{"compound": "Pb2(SO4)F2", "space_group": "C2/c", "system": "(20-1) surface, ending in O2F over Pb, from the bulk band edges", "method": "HSE06", "E_vac − E_CBM [eV]": 2.1}
{"compound": "AlCr3VS8", "space_group": "R3m", "system": "(11-20)-oriented surface, terminated by half a plane of Cr2S4 over AlCrVS4, from the bulk band edges", "method": "HSE06", "E_vac − E_CBM [eV]": 5.0}
{"compound": "kesterite AZTS", "system": "(001)-oriented surface, terminated by half a plane of AgZn over 2 S, from the bulk band edges", "method": "r²SCAN", "E_vac − E_CBM [eV]": 3.9}
{"compound": "Ca11InSb9", "space_group": "Iba2", "system": "(100)-oriented surface, terminated by 2 Ca over Sb, from the bulk band edges", "method": "HSE06", "E_vac − E_CBM [eV]": 2.5}
{"compound": "La2O2Te (lanthanum oxytelluride)", "space_group": "I4/mmm", "system": "(103)-oriented surface, terminated by O over La2Te, from the bulk band edges", "method": "r²SCAN", "E_vac − E_CBM [eV]": 1.7}
{"compound": "MgInAlF6", "space_group": "P312", "system": "(11-20)-oriented surface, terminated by F over F and F, from the bulk band edges", "method": "HSE06", "E_vac − E_CBM [eV]": 2.1}
{"compound": "La2SnS5", "space_group": "Pbam", "system": "(100)-oriented surface, terminated by S over S and La, from the bulk band edges", "method": "HSE06", "E_vac − E_CBM [eV]": 5.5}
{"compound": "double perovskite Sr2NdSbO6", "system": "(10-1)-oriented surface, terminated by O over O and O, from the bulk band edges", "method": "r²SCAN", "remark": "4f levels left out", "E_vac − E_CBM [eV]": 1.4}
{"compound": "SrCa4O5", "space_group": "C2/m", "system": "(010) surface, ending in SrCa4O5 over SrCa4O5, from the bulk band edges", "method": "r²SCAN", "E_vac − E_CBM [eV]": 0.1}
{"compound": "Sr2VN3", "space_group": "C2/c", "system": "(021)-oriented surface, terminated by Sr over N, Sr (out of SrN), N (out of SrN), V, N and SrN, from the bulk band edges", "method": "HSE06", "E_vac − E_CBM [eV]": 0.4}
{"compound": "2H-tungsten(IV) telluride", "system": "(0001)-oriented surface, terminated by Te over W, from the bulk band edges", "method": "HSE06", "E_vac − E_CBM [eV]": 3.6}
{"compound": "MgCd3Se4", "space_group": "P-43m", "system": "(210) surface, ending in Cd (out of MgCd) over half a plane of Se, half a plane of Cd and 2 Se, from the bulk band edges", "method": "HSE06", "E_vac − E_CBM [eV]": 4.1}
{"compound": "Cu2MnSiSe4", "space_group": "Pmn21", "system": "(110) surface, ending in MnSe over CuSe, from the bulk band edges", "method": "HSE06", "E_vac − E_CBM [eV]": 3.6}
{"compound": "Pb2UTeO8", "space_group": "P21/c", "system": "(100) surface, ending in half a plane of Pb over 2 O, from the bulk band edges", "method": "HSE06", "E_vac − E_CBM [eV]": 2.3}
{"compound": "SrIrTeO6", "space_group": "P312", "system": "(0001) surface, ending in half a plane of Sr over 3 O, from the bulk band edges", "method": "r²SCAN", "E_vac − E_CBM [eV]": 2.5}
{"compound": "cubic barium metatitanate", "space_group": "Pm-3m", "system": "(100)-oriented surface, terminated by BaO over TiO2, from the bulk band edges", "experimental value": "BaTiO3 (phase not stated): electron affinity 3.82 eV (conduction band minimum relative to vacuum)", "method": "HSE06", "E_vac − E_CBM [eV]": 0.4}
{"compound": "Ba4Sb2SiSe11", "space_group": "Cmc21", "system": "(010) surface, ending in Si over 2 Se and Se, from the bulk band edges", "method": "r2SCAN+rVV10", "E_vac − E_CBM [eV]": 4.0}
{"compound": "Cs2Na3TlO4", "space_group": "P21/c", "system": "(011) surface, ending in O over Na, from the bulk band edges", "method": "r²SCAN", "E_vac − E_CBM [eV]": 1.3}
{"compound": "scheelite-type lanthanum orthoarsenate", "system": "(101)-oriented surface, terminated by La over O, from the bulk band edges", "method": "r²SCAN", "E_vac − E_CBM [eV]": 0.9}
{"compound": "SnIrS", "space_group": "P2_1/c", "system": "(100)-oriented surface, terminated by S over Ir, from the bulk band edges", "method": "HSE06", "E_vac − E_CBM [eV]": 4.4}
{"compound": "C20H26CoF8N4O10", "space_group": "P-1", "system": "(001)-oriented surface, terminated by F (out of CFH) over F (out of FH2), half a plane of H and C2O2, from the bulk band edges", "method": "r2SCAN+rVV10", "E_vac − E_CBM [eV]": 3.4}
{"compound": "YAgHfS4", "space_group": "Imma", "system": "(011)-oriented surface, terminated by half a plane of Y over Ag, from the bulk band edges", "method": "r²SCAN", "E_vac − E_CBM [eV]": 3.2}
{"compound": "Ca4GeSe5", "space_group": "I4", "system": "(100)-oriented surface, terminated by CaSe over CaSe and CaSe, from the bulk band edges", "method": "HSE06", "E_vac − E_CBM [eV]": 1.9}
{"compound": "PtSnSe4", "space_group": "C2/m", "system": "(100)-oriented surface, terminated by Se over Se and PtSn, from the bulk band edges", "method": "r2SCAN+rVV10", "E_vac − E_CBM [eV]": 4.7}
{"compound": "AgP15", "space_group": "P-1", "system": "(1-10)-oriented surface, terminated by AgP3 over 2 P, from the bulk band edges", "method": "r2SCAN+rVV10", "E_vac − E_CBM [eV]": 4.0}
{"compound": "Ca2SnSe3", "space_group": "P-3m1", "system": "(10-11)-oriented surface, terminated by half a plane of Sn over Se, from the bulk band edges", "method": "HSE06", "E_vac − E_CBM [eV]": 2.4}
{"compound": "Be2TeSe", "space_group": "P-4m2", "system": "(100)-oriented surface, terminated by BeTe over BeSe, from the bulk band edges", "method": "r²SCAN", "E_vac − E_CBM [eV]": 3.4}
{"compound": "monoclinic caesium tin chloride", "system": "(001)-oriented surface, terminated by Cl over Sn, from the bulk band edges", "experimental value": "CsSnCl3 (Pm-3m): electron affinity 3.47 eV (film, IPES aligned with DFT DOS)", "method": "HSE06", "E_vac − E_CBM [eV]": 2.9}
{"compound": "Sn3GeTe4", "space_group": "R3m", "system": "(11-20) surface, ending in half a plane of Sn2Te2 over SnGeTe2, from the bulk band edges", "method": "r2SCAN+rVV10", "E_vac − E_CBM [eV]": 3.9}
{"compound": "Ba4InIrO8", "space_group": "Cmmm", "system": "(041)-oriented surface, terminated by BaO over 2 O, from the bulk band edges", "method": "r²SCAN", "E_vac − E_CBM [eV]": 2.6}
{"compound": "RuSi4P4", "space_group": "P1", "system": "(101)-oriented surface, terminated by Si over P, from the bulk band edges", "method": "HSE06", "E_vac − E_CBM [eV]": 3.6}
{"compound": "BaZn2Si2O7", "space_group": "Cmcm", "system": "(001)-oriented surface, terminated by half a plane of Zn over 2 O, from the bulk band edges", "method": "r²SCAN", "E_vac − E_CBM [eV]": 2.4}